DFT results

HSE predicts that Na2W2O7 (Cmc21) has a computed band gap of 3.6 eV.
r²SCAN+rVV10 predicts that CoSnAs (P21/c) has a shear modulus of 49 GPa and a Young's modulus of 128 GPa.
r²SCAN+rVV10 predicts that Cd4ZnSe5 (R3m) has a binding energy of a hydrogen-like donor of 14.0 meV, an orbital radius of a hydrogen-like donor of 51.5 Å and a static permittivity that screens a point charge of 10.0.
r²SCAN predicts that La2MgGa6 (P-3m1) has a bulk modulus of 68 GPa.
r²SCAN+rVV10, against HSE06's band edges gives interstitial H in GeAsSe (Pnna) a defect's deepest level, from the nearer band edge of 0.67 eV, a defect's donor level, below the conduction-band bottom of 0.67 eV, a defect's acceptor level, above the valence-band top of 1.60 eV and a formation energy of interstitial H⁺ at the valence-band top of 0.24 eV.
a Pourbaix diagram (r²SCAN, with tabulated energies of ions and oxides) gives Fe5B3 (I4/mcm) (pH: 7) a driving force to decompose in water at pH 7 and 0 V of 1.19 eV per atom, a share of its atoms other than O and H that dissolve or leave as gas at pH 7 and 0 V of 100 % and a volume of the solids with oxygen that it turns into at pH 7 and 0 V, over its own of 0.0.
r²SCAN+rVV10 gives Ca3Cu2Sn2P4 (P-3m1) a formation energy of -0.8 eV per atom.
r²SCAN+rVV10 predicts that ordered Sc0.25Al0.75N (Pm) has a magnetic moment of 0.0 μB per atom.
r²SCAN gives SrCa(CO3)2 (P21/m) a bulk modulus of 71 GPa.
HSE predicts that A-type Pr2O3 (P-3m1) (remark: 4f levels left out) has a computed band gap of 5.2 eV. In the lab, it shows a band gap of 3.8 eV (hexagonal).
HSE06 with spin-orbit coupling where it matters, at 300 K gives chalcopyrite AgAlTe2 (carriers: electrons) a density-of-states mass of the electrons in HSE06 of 0.14 mₑ.
DD-RSH-CAM with spin-orbit coupling gives NaSrHfNbO6 (F-43m) a computed band gap of 5.1 eV.
r²SCAN gives CaWF6 (R-3) (remark: the magnetic order is undecided) a magnetic moment of 0.2 μB per atom.
r²SCAN gives Co5Ni7 (Cmmm) a bulk modulus of 223 GPa.
r²SCAN gives the (013) surface of HfIrCu (Imma) a surface energy of 2.2 J/m².
r²SCAN predicts that Rh2TaGa (Fm-3m) has a mean surface energy of the equilibrium shape of 1.60 J/m², a flatness of the equilibrium shape of 1, an elongation of the equilibrium shape of 1, a sphericity of the equilibrium shape of 0.96 and a formation energy of a 5 nm particle of -0.405 eV per atom.
r²SCAN gives Na2Cu2ThS4 (C2/m) a volume of 21 Å³ per atom.
r²SCAN+rVV10 predicts that Cu2MoBr6 (C2/m) has a volume of 25 Å³ per atom.
r²SCAN+rVV10 gives BaBi2S4 (P-6) a formation energy of -1.1 eV per atom.
r²SCAN predicts that Al35SiAs36 (P-3m1) has a shear modulus of 44 GPa and a Young's modulus of 115 GPa.
r²SCAN predicts that TaBeGa (C2/m) has a density of 10.91 g/cm³, an energy above competing phases of -46 meV/atom, a cohesive energy of 5.21 eV/atom and a states at Fermi level of 0.11 per eV per atom.
r²SCAN gives Zr2Te (P63/mmc) a shear modulus of 55 GPa and a Young's modulus of 138 GPa.
HSE predicts that K2O2 (Cmce) has a computed least direct gap of 4.25 eV.
G₀W₀@r²SCAN gives wakefieldite (YVO4) (against: water) a computed band gap by G0W0 of 5.21 eV. In experiments on it, the band gap is 3.8 eV.
r²SCAN gives a neutral S vacancy in BaTeS3 (Pnma) (S-rich) a formation energy of 0.9 eV.
r²SCAN predicts that Zr2Pd3Cd (P4mm) has a density of 9.41 g/cm³, an energy above competing phases of 4 meV/atom, a cohesive energy of 4.78 eV/atom and a states at Fermi level of 0.48 per eV per atom.
DFT-LDA gives Ni2SnSe3 (P-3m1) a volume of 18 Å³ per atom.
GGA-PBEsol gives Y12Cu5Sb (Immm) a volume of 25 Å³ per atom.
learned potential, on a structure that it relaxed and DFT didn't predicts that the (001) surface of YPd5Sn (P4/mmm) (slab: large) has an adsorption energy of O by a learned potential, on a structure that it relaxed and DFT didn't of 1.46 eV, an adsorption energy of OH by a learned potential, on a structure that it relaxed and DFT didn't of 0.09 eV and an adsorption energy of O less that of OH by a learned potential, on a structure that it relaxed and DFT didn't of 1.37 eV.
r²SCAN gives SrZrO3 (Pnma) (remark: no self-trapped carrier was found) an electron self-trapping energy of 0.00 eV.
r²SCAN+rVV10 predicts that Mg3P2 (P-3m1) has a bulk modulus of 67 GPa.
RPBE gives the (001) surface of GdCo2Ge2 (I4/mmm) an adsorption energy of O by RPBE of -1.243 eV.